Simulation summary

Within GW (G0W0@PBE), SnGeSe2 (Pmc21, #26) is found to have a calculated direct band gap of 1.177 eV.

Within optB88-vdW, NbTaLi2O6 (R3, #146) (uniaxial [0001] strain of -3%) is found to have a calculated direct band gap of 3.459 eV.

Within DFT-PBE, La2PtAlSn2 (Imm2) (+1.6% biaxial strain in the (001) plane) is found to have an electronic density of states near the Fermi level (within about 0.2 eV) of 0.700 states/eV per atom, an E(ε) − E(0) of 4.392 meV/atom and an average in-plane stress (tensile positive) of 1.625 GPa.

Within DFT-PBE, Fe11ReTb (Imm2, #44) is found to have an average volume per atom of 12.9 Å^3/atom.

Within GFN1-xTB (tight binding), Ni3CoSi8 (C2/m, #12) is found to have an average volume per atom of 14.5 Å^3/atom.

Within DFT-PBE, barium monoferrite (BaFe2S4) (I4/m) (+2% uniaxial strain along [100], other dimensions held) is found to have a mean nearest-neighbor separation of 2.367 Å, a distance from sulfur to the closest atom in its first coordination shell of 2.207 Å and a d_max from S to its first coordination shell of 2.207 Å.

Within AM05, Co4GeSi3 (R3, #146) is found to have an average volume per atom of 10.8 Å^3/atom.

Nb5CN4 (R-3m) was studied in PET-OMAD-S (machine-learned potential), where its elastic constant C44 equals 186.3 GPa, its VRH Poisson's ratio equals 0.295, its polycrystalline longitudinal sound velocity equals 7.611 km/s, its transverse acoustic velocity vT in polycrystalline form equals 4.104 km/s and its θD from the mean sound velocity equals 620.2 K.

TiHfGe2 (Pmma, #51) (uniaxial [001] strain of -1.2%) was studied in DFT-PBEsol, where its d_max from Ti to its first coordination shell equals 3.070 Å and its mean ε_trans equals 0.298 %.

Within DFT (LDA), Hf2CaSrO6 (I-42m, #121) is found to have a wavenumber of the lowest-lying optical phonon at the Brillouin zone centre (negative if imaginary) of -138.4 cm⁻¹.

Within HSE06@PBE, Nb2LaCsO7 (P4/mmm, #123) is found to have a calculated direct band gap of 3.788 eV.

GaAlIn4N3P3 (P3m1, #156) was studied in PET-OMat-S (machine-learned potential), where its average volume per atom equals 19.1 Å^3/atom.

BiCa2H (P-6m2, #187) (6 GPa) was studied in HSE06@PBE, where its calculated direct band gap equals 2.400 eV.

PbMgCdSn2S5 (Fmm2) (I4mm order with 40% unlike pairs) was studied in PET-MAD-S 1.6 (machine-learned potential), where its average volume per atom equals 23.1 Å^3/atom.

A 2D slab of ZrNbS2Te2 (isotropic in-plane strain of -1.2%) was studied in DFT-PBEsol, where its WF equals 4.70 eV.

TaZr2HfO8 (Amm2, #38) was studied in DFT-r2SCAN, where its average volume per atom equals 11.1 Å^3/atom.

Within DFT-PBEsol, In4PSb3 (Pmm2, #25) is found to have a formation energy from the elements of -0.08 eV per atom.

Within DFT (LDA), elpasolite VKRb2F6 is found to have an average volume per atom of 16.1 Å^3/atom. Measurements on it find a volume of 17.36 Å³/atom (diffraction).

Within HSE06@PBE, γ-lithium phosphate ((001) biaxial strain, ε = -3%) is found to have a calculated band-gap energy of 7.96 eV. In experiments on unstrained Li3PO4 (Pnma), the optical gap is 8.16 eV (single crystal, 293 K, optical absorption edge at K = 100 cm-1).

Within DFT-PBEsol, BST50 (Fm-3m, #225) is found to have a lattice constant a of 7.885 Å, a ρ of 5.646 g/cm³, a mean nearest-neighbor separation of 2.134 Å, a distance from titanium to the closest atom in its first coordination shell of 1.971 Å and a d_max from Ti to its first coordination shell of 1.971 Å.

Within DFT-PBE, WGe2SiO8 (Immm, #71) ((001) biaxial strain, ε = -1.2%) is found to have an electronic density of states near the Fermi level (within about 0.4 eV) of 0.233 states/eV per atom, an E(ε) − E(0) of 5.251 meV/atom and an average in-plane stress (tensile positive) of -6.794 GPa.

Within DFT-PBE, a 2D slab of W2SSe3 (isotropic in-plane strain of +1%) is found to have a calculated band-gap energy of 0.00 eV.

titanium disulfide (P-3m1, #164) ((0001) biaxial strain, ε = +1.2%) was studied in GFN1-xTB (tight binding) (remark: doubtful: it relaxed to a cell whose proportions differ from the given one's by over 8%; without LO-TO splitting), where its top zone-centre optical mode equals 308 cm⁻¹.

ZnCa5O6 (Amm2, #38) was studied in DFT-r2SCAN, where its formation energy from the elements equals -2.82 eV per atom.